First-principles data

Q: What does MACE-MPA-0 (machine-learned potential) give for Al6S7 [P21/m]?
A: The mean atomic volume is 18.6 Å³/atom.

Q: What does DFT (PBEsol) give for HgZn3S4 [Pm] ((010) plane strained biaxially by +2%)?
A: The mean atomic volume is 21.1 Å³/atom.

Task: estimate the PBE+D3(BJ) result for α-GaN ((0001) plane strained biaxially by +0.75%).
Answer: mean atomic volume 11.8 Å³/atom
In the lab, unstrained GaN (P63mc) shows a volume of 11.52 Å³/atom (diffraction).

Task: estimate the DFT (PBEsol) result for MgNiAsCl [P-6m2].
Answer: mean atomic volume 20.6 Å³/atom

Q: What does SevenNet-0+D3(BJ) (machine-learned potential) give for CaCdAsBr [Pmm2] (pressure: 1 GPa) (remark: doubtful: it relaxed to a cell whose proportions differ from the given one's by over 8%)?
A: The mean atomic volume is 32.7 Å³/atom.

Q: What does MACE-MPA-0 (machine-learned potential) give for Ag8S [Immm] (relaxed from Immm)?
A: The mean atomic volume is 20.1 Å³/atom.

Task: estimate the DFT (LDA) result for γ-MoC [P-6m2] (at 9 GPa).
Answer: mean atomic volume 9.8 Å³/atom

Q: What does PET-OMAD-S (machine-learned potential) give for Zr3ScN [Pm-3m] (pressure: 1.5 GPa)?
A: The mean atomic volume is 18.1 Å³/atom.

Task: estimate the MACE-MPA-0 (machine-learned potential) result for In [Fm-3m].
Answer: mean atomic volume 27.2 Å³/atom
As measured, In (I4/mmm) has a volume of 25.49 Å³/atom (diffraction).

Task: estimate the PET-MAD-S 1.6 (machine-learned potential) result for GeSi3 [P-4m2].
Answer: mean atomic volume 20.8 Å³/atom

Task: estimate the revPBE+D3 result for GeSiO4 [C2221] (+3% biaxial strain in the (001) plane).
Answer: mean atomic volume 13.8 Å³/atom

Q: What does DFT (PBE) give for PtSeTe [P3m1] (uniaxial [11-20] strain of -1.2%)?
A: The mean atomic volume is 24.2 Å³/atom.

Task: estimate the PBE+D3 result for zircon-type LuPO4.
Answer: mean atomic volume 11.7 Å³/atom
When it is measured, the volume is 11.40 Å³/atom (diffraction).

Q: What does DFT (PBE) give for InAlSb2 [P-4m2] (uniaxial [001] strain of +0.8%)?
A: The mean atomic volume is 33.5 Å³/atom.

Q: What does DFT (PBEsol) give for GeSi2 [Cm]?
A: The mean atomic volume is 21.0 Å³/atom.

Q: What does DFT (PBEsol) give for SnSiC2 [P3m1] (P3m1 ordering, 38% unlike pairs)?
A: The mean atomic volume is 13.1 Å³/atom.

Q: What does DFT (PBE) give for Pb2SiSe4 [P21/c] (uniaxial [001] strain of +3%)?
A: The mean atomic volume is 31.5 Å³/atom.
Experimentally, unstrained Pb2SiSe4 (P21/c) has a volume of 27.97 Å³/atom (diffraction).

Q: What does LAK give for Zn5S4Se [I-4m2] (remark: doubtful: the cell isn't fully relaxed)?
A: The mean atomic volume is 21.0 Å³/atom.

Q: What does DFT (LDA) give for K2Se [P63/mmc]?
A: The mean atomic volume is 28.5 Å³/atom.
Measurements on K2Se (Fm-3m) find a volume of 37.69 Å³/atom (diffraction).

Q: What does PET-MAD-S 1.6 (machine-learned potential) give for CdZnO2 [P3m1] ((0001) plane strained biaxially by +3%)?
A: The mean atomic volume is 14.3 Å³/atom.

Task: estimate the DFT (r2SCAN) result for InLi3O2 [Cmme].
Answer: mean atomic volume 14.0 Å³/atom

Task: estimate the PET-OMat-S (machine-learned potential) result for MgAl3 [Cmmm].
Answer: mean atomic volume 17.8 Å³/atom

Q: What does CHGNet 0.3.0 (machine-learned potential) give for Si7C [P-43m]?
A: The mean atomic volume is 17.2 Å³/atom.

Task: estimate the DFT (PBEsol) result for Cd2ZrSnO6 [P4/mmm].
Answer: mean atomic volume 13.3 Å³/atom

Q: What does MACE-MPA-0+D3(BJ) (machine-learned potential) give for Sc2GaAlN4 [Imm2] (uniaxial [010] strain of +1.5%)?
A: The mean atomic volume is 10.3 Å³/atom.

Task: estimate the DFT (PBEsol) result for NiPd [R-3m].
Answer: mean atomic volume 12.7 Å³/atom

Q: What does DFT (PBE) give for wurtzite AlN?
A: The mean atomic volume is 10.6 Å³/atom.
Measurements on it find a volume of 10.43 Å³/atom (diffraction).

Q: What does DFT (PBEsol) give for rocksalt CrN [Fm-3m] (remark: not the ground state)?
A: The mean atomic volume is 8.4 Å³/atom.
When it is measured, the volume is 8.92 Å³/atom (diffraction).

Q: What does PET-OMat-S (machine-learned potential) give for BiPO4 [Cmcm] (+1.5% biaxial strain in the (010) plane)?
A: The mean atomic volume is 14.2 Å³/atom.
As measured, unstrained BiPO4 (P21/m) has a volume of 13.44 Å³/atom (diffraction).

Q: What does DFT (PBE) give for BaSi2 [P6/mmm] (pressure: 1.5 GPa)?
A: The mean atomic volume is 24.7 Å³/atom.
In experiments on BaSi2 (P6/mmm) at ambient pressure, the volume is 26.87 Å³/atom (diffraction).

Q: What does DFT (PBE) give for H3AlO3 [P212121] (+2% biaxial strain in the (001) plane)?
A: The mean atomic volume is 7.1 Å³/atom.
Experimentally, unstrained H3AlO3 (P21/c) has a volume of 7.64 Å³/atom (diffraction).

Q: What does PET-OMat-S (machine-learned potential) give for Tl6SiGeF14 [Cmmm] ((100) plane strained biaxially by +1.2%)?
A: The mean atomic volume is 18.3 Å³/atom.